Calculated properties

Compound, Symmetry, System, expt., Method, Remark, Result
monoclinic In8PAs7, #8, "substitutional selenium on the arsenic site (site 4 of 7), 1 in 21", -, HSE06, -, calculated width of the largest electronic gap close to EF 0.263 eV; calculated occupied-unoccupied gap 0.000 eV
cubic perovskite SrTiO3, -, "substitutional barium on the strontium site, 1 in 8", "undoped SrTiO3 (Pm-3m): band gap 3.2 eV (powder, photoelectrochemical photocurrent spectrum)", HSE06, -, calculated width of the largest electronic gap close to EF 3.330 eV; calculated occupied-unoccupied gap 3.330 eV
Sb2SSeI2, Pm, "Cl substituting for S, 1 in 4", -, MGGAC, -, calculated width of the largest electronic gap close to EF 1.389 eV; calculated occupied-unoccupied gap 0.000 eV
rhombohedral LiLa2FeO6, #148, "substitutional bismuth on the lithium site, 1 in 4", -, DD-PBE0, not the ground state; doubtful, calculated width of the largest electronic gap close to EF 1.626 eV
alpha-Zn3BPO7, -, -, -, LDA, -, calculated width of the largest electronic gap close to EF 3.202 eV; calculated occupied-unoccupied gap 3.202 eV
AgHg2InSe4, I-42m, -, -, HISS, -, calculated width of the largest electronic gap close to EF 0.694 eV; calculated occupied-unoccupied gap 0.694 eV
orthorhombic Ga5Al3AsSb7, #25, "neutral antisite gallium on the aluminum sublattice (site 2 of 3), 32-atom cell", -, PBE0, -, calculated width of the largest electronic gap close to EF 1.532 eV; calculated occupied-unoccupied gap 1.532 eV
monoclinic LiV3O8, #11, "neutral oxygen self-interstitial, 48-atom cell", -, r2SCAN+D3(BJ)-ATM, -, calculated width of the largest electronic gap close to EF 1.146 eV; calculated occupied-unoccupied gap 1.146 eV